First-principles data

When ordered LiIn$_{0.5}$Ga$_{0.5}$Se$_2$ in I$\bar{4}$, No. 82 is calculated with DFT-PBEsol, the bulk modulus K is 36 GPa. When Y4Hf3ZrPb4 in C2/m is calculated with PET-OMat-S (machine-learned potential), the bulk modulus K is 66 GPa. We ran DFT-r2SCAN on PtCd3 in P4/mmm and found that its bulk modulus K is 84 GPa. We ran DFT-PBEsol on ZnLaNi$_2$As$_2$ in P$\bar{3}$m1, No. 164 and found that its bulk modulus K is 120 GPa. We ran PET-OMAD-S (machine-learned potential) on Pt$_2$CuAl in Pmmm, No. 47 and found that its bulk modulus K is 202 GPa. When CrAg$_8$ in I4/mmm, No. 139 is calculated with DFT-PBEsol, the bulk modulus K is 117 GPa. When Ir$_3$ZnGa$_2$ in P4/mmm, No. 123 is calculated with DFT-HSE06, the bulk modulus K is 242 GPa. When ZrTiFeAl$_3$ in R3m, No. 160 is calculated with PET-OMat-S (machine-learned potential), the bulk modulus K is 119 GPa. We ran DFT-PBEsol on SrTi2C2 in I4/mmm and found that its bulk modulus K is 72 GPa. When LuZn$_2$SbSO$_5$ in P1, No. 1 is calculated with MACE-MPA-0+D3(BJ) (machine-learned potential), the bulk modulus K is 144 GPa. We ran DFT-PBEsol on CdZn$_5$S$_4$Se$_2$ in P3m1, No. 156 and found that its bulk modulus K is 69 GPa. When Zr$_5$MoSi$_4$ in P4/m, No. 83 is calculated with PET-OMAD-S (machine-learned potential), the bulk modulus K is 139 GPa. We ran DFT-PBEsol on MgGeN$_2$ (magnesium germanium nitride) in P3m1, No. 156 and found that its bulk modulus K is 138 GPa. When K$_2$NaTlI$_4$ in P2/m, No. 10 is calculated with PET-OMat-S (machine-learned potential), the bulk modulus K is 13 GPa. We ran DFT-PBEsol on Ti$_2$Rh$_4$Ni$_2$B in I4/mmm, No. 139 and found that its bulk modulus K is 242 GPa. When Zr$_8$Fe$_3$Ge in P422, No. 89 is calculated with DFT-PBEsol, the bulk modulus K is 113 GPa. When Sn$_3$Ge$_8$Si in P3m1, No. 156 is calculated with optB88-vdW, the bulk modulus K is 49 GPa. When WC-type niobium nitride in P$\bar{6}$m2, No. 187 is calculated with DFT-PBEsol, the bulk modulus K is 339 GPa. Experiment gives NbN (hexagonal epsilon-NbN, P63/mmc) a bulk modulus of 373.3 GPa (ceramic, 300 K, ultrasonic interferometry). We ran PET-OMat-S (machine-learned potential) on ReNi5 in P-62m and found that its bulk modulus K is 234 GPa. When Na$_2$ScO$_6$I in R$\bar{3}$, No. 148 is calculated with MACE-MPA-0 (machine-learned potential), the bulk modulus K is 100 GPa. When ordered W$_{0.5}$Mo$_{0.5}$Rh in P4/mmm, No. 123 is calculated with DFT-PBEsol, the bulk modulus K is 309 GPa. We ran DFT-PBEsol on trigonal Zn6SSeTe4 in P3m1 and found that its bulk modulus K is 55 GPa. When Cu2AuIn2 in P3m1 is calculated with DFT-PBEsol, the bulk modulus K is 106 GPa. We ran HISS on LuAgO in P4/nmm, No. 129 and found that its bulk modulus K is 75 GPa. When V$_2$Ru$_3$Zn in P4/mmm, No. 123 is calculated with PET-MAD-S 1.6 (machine-learned potential), the bulk modulus K is 192 GPa. We ran PET-OMAD-S (machine-learned potential) on Ag5Cu in P4/mmm and found that its bulk modulus K is 119 GPa. We ran DFT-PBEsol on ordered Ta$_{0.25}$Nb$_{0.75}$Mo in Pmmm, No. 47 and found that its bulk modulus K is 237 GPa. We ran MACE-MPA-0 (machine-learned potential) on LaEr$_2$Al in P4/mmm, No. 123 and found that its bulk modulus K is 50 GPa. We ran PET-OMAD-S (machine-learned potential) on ordered In$_{0.8}$Ga$_{0.2}$As$_{0.6}$Sb$_{0.4}$ in R3m, No. 160 and found that its bulk modulus K is 47 GPa. When Sn$_2$AsTe in R$\bar{3}$m, No. 166 is calculated with DFT-r2SCAN, the bulk modulus K is 56 GPa. When Ba$_2$Au$_3$Si in Pmm2, No. 25 is calculated with DFT-PBEsol, the bulk modulus K is 56 GPa. When NiRhAl2 in P3m1 is calculated with DFT-PBEsol, the bulk modulus K is 151 GPa.